Simulation summary

Q: What does optB88-vdW give for Al3Ga3N4Sb2 (Amm2, No. 38) (remark: doubtful: it includes the strain energy of another functional's geometry)?
A: The ΔE_f is -0.36 eV/atom.

Task: estimate the GGA-PBE result for Cu6MnO8 (R-3m) (on the lattice of Ni6MnO8).
Answer: nearest-neighbor distance averaged over all atoms 1.946 Å and Cu-site bond length averaged over the 6 nearest neighbours 2.089 Å

Q: What does optB88-vdW give for aluminum monoselenide (AlSe) (C2/m, No. 12)?
A: The softest optical mode frequency at q = 0 (negative if unstable) is 112.2 cm⁻¹.

Q: What does GGA-PBEsol give for SnSi3O8 (P2/m)?
A: The shortest center-to-vertex distance in the Si coordination polyhedron is 1.785 Å and the largest Si–ligand distance in the first coordination shell is 1.831 Å.

Task: estimate the r2SCAN+rVV10 result for FeIr3 (Pm-3m) (remark: not the ground state; doubtful).
Answer: mean Fermi velocity ⟨v_F⟩ 4.003 10⁵ m/s

Task: estimate the r²SCAN result for YSc2InN4 (P2/m, No. 10).
Answer: average volume per atom 12.6 Å³ per atom

Q: What does r2SCAN+D3(BJ) give for mercurous chloride (HgCl) (I4/mmm, No. 139) ((100) biaxial strain, ε = -2%)?
A: The lattice constant c is 10.82 Å, the mass density is 7.223 g/cm³, the nearest-neighbor distance averaged over all atoms is 2.438 Å, the shortest center-to-vertex distance in the Hg coordination polyhedron is 2.438 Å, the largest Hg–ligand distance in the first coordination shell is 2.558 Å and the (100) out-of-plane strain is 3.678 %.
Experiment gives unstrained HgCl (tetragonal, I4/mmm) a density of 7.15 g/cm³ (293 K). Experiment gives unstrained HgCl (I4/mmm) a = 4.47, c = 10.88 Å.

Task: estimate the GGA-PBEsol result for FeGe2 (Fmmm) (at 5 GPa).
Answer: largest Fe–ligand distance in the first coordination shell 2.491 Å and dilatation ΔV/V -3.024 %

Q: What does GGA-PBEsol give for Sc5YN6 (C2/m, No. 12)?
A: The Y-site bond length averaged over the 6 nearest neighbours is 2.333 Å.

Task: estimate the r²SCAN result for ZrHfO4 (P2_1/m, No. 11) (at 6 GPa).
Answer: calculated min. direct gap 4.909 eV

Task: estimate the GGA-PBEsol result for In3AsSb2 (I-4m2, No. 119) ((001) biaxial strain, ε = +2.25%).
Answer: (001) out-of-plane strain -2.595 %

Task: estimate the CHGNet 0.3.0+D3(BJ) (machine-learned potential) result for cubic BaSnO3 (Pm-3m) (-0.5% uniaxial strain along [001]).
Answer: E_strain 0.226 meV/atom and stress along the uniaxial loading direction (positive for tension) -1.061 GPa

Task: estimate the r²SCAN result for yttrium phosphide (YP) (Fm-3m, No. 225).
Answer: average volume per atom 22.9 Å³ per atom
Experimentally, it has a volume of 22.57 Å³/atom (diffraction).

Task: estimate the vdW-DF2 result for Sc8P3I3 (C2/m, No. 12) (remark: doubtful: it includes the strain energy of another functional's geometry).
Answer: ΔE_f -0.85 eV/atom

Task: estimate the GW (G0W0@PBE) result for Cu2AlGaO4 (P-3m1, No. 164).
Answer: calculated min. direct gap 3.252 eV

Task: estimate the LDA result for LiBrF (I4/mmm, No. 139).
Answer: mass density 3.647 g/cm³, nearest-neighbor distance averaged over all atoms 1.971 Å, lattice parameter along the a axis 3.286 Å, lattice constant c 17.86 Å and Li-site bond length averaged over the 5 nearest neighbours 2.220 Å

Q: What does AM05 give for cesium cobalt trichloride (CsCoCl3) (P6_3/mmc, No. 194) (AFM, alternating (0001) planes)?
A: The electronic density of states near the Fermi level (within about 0.2 eV) is 1.477 states/eV per atom and the max. atomic spin moment m_s is 2.398 μB.
Experimentally, CsCoCl3 (P63/mmc) has an ordered moment of 3.11 μB (single crystal, for Co, neutron diffraction).

Task: estimate the GGA-PBE result for wurtzite cadmium sulfide ((0001) biaxial strain, ε = -1.5%) (remark: doubtful).
Answer: mean electronic dielectric constant ε_∞ 6.183 and n_∞ (orientational average) 2.486
When unstrained CdS (P63mc) is measured, the electronic permittivity is 5.23. When unstrained CdS (wurtzite, P63mc) is measured, the refractive index is 2.529.

Q: What does PET-OMAD-S (machine-learned potential) give for Ti4MoN5 (R-3m, No. 166) (remark: without LO-TO splitting)?
A: The highest optical phonon frequency at Γ is 609 cm⁻¹.

Task: estimate the r²SCAN result for lithium hexafluorostannate (Li2SnF6) (P-31m, No. 162) (+1% axial strain in the [11-20] direction) (remark: without LO-TO splitting).
Answer: highest optical phonon frequency at Γ 571 cm⁻¹

Q: What does GGA-PBE give for HfTi2Nb2N5 (R3m, No. 160)?
A: The lattice parameter along the a axis is 3.090 Å, the lattice constant c is 38.12 Å, the mass density is 8.377 g/cm³ and the nearest-neighbor distance averaged over all atoms is 2.182 Å.

Q: What does GGA-PBEsol give for a freestanding sheet of InGaS2 (remark: doubtful)?
A: The VBM depth below vacuum is 6.55 eV.

Task: estimate the RPBE result for CaHfAg2Sn4 (P4/mmm, No. 123).
Answer: electronic density of states near the Fermi level (within about 0.2 eV) 0.413 states/eV per atom

Q: What does r²SCAN give for KScZr2O6 (P4/mmm)?
A: The calculated bandgap is 2.01 eV.

Q: What does PET-OMat-S (machine-learned potential) give for Fe2RhNi (P4/mmm, No. 123)?
A: The softest optical mode frequency at q = 0 (negative if unstable) is 93.55 cm⁻¹.

Task: estimate the GGA-PBE result for NaSn3 (Pm-3m, No. 221) (-2.4% axial strain in the [001] direction) (remark: doubtful).
Answer: mean Fermi velocity ⟨v_F⟩ 7.098 10⁵ m/s

Task: estimate the LDA result for Li2N2S3O3 (C2, No. 5) (+2% axial strain along [100] at fixed cross-section) (remark: doubtful).
Answer: hole effective mass m_h* harmonically averaged over directions 1.840 mₑ

Task: estimate the EAM (force field) result for AuAg3 (Pmmn, No. 59) (+1.2% axial strain in the [010] direction).
Answer: average volume per atom 17.0 Å³ per atom

Task: estimate the r²SCAN result for SiGe (I-4m2, No. 119).
Answer: electronic density of states near the Fermi level (within about 0.2 eV) 0.342 states/eV per atom and mean Fermi velocity ⟨v_F⟩ 13.86 10⁵ m/s

Q: What does r²SCAN give for monoclinic gallium(III) sulfide?
A: The softest optical mode frequency at q = 0 (negative if unstable) is 73.90 cm⁻¹.

Task: estimate the GGA-PBE result for SrCaSn2O6 (P4/mmm, No. 123).
Answer: CBM effective mass 0.20 mₑ

Q: What does GGA-PBEsol give for tantalum pentoxide (Ta2O5) (Cmmm, No. 65) (+0.8% axial strain in the [010] direction)?
A: The largest O–ligand distance in the first coordination shell is 2.209 Å and the average lateral strain is -0.228 %.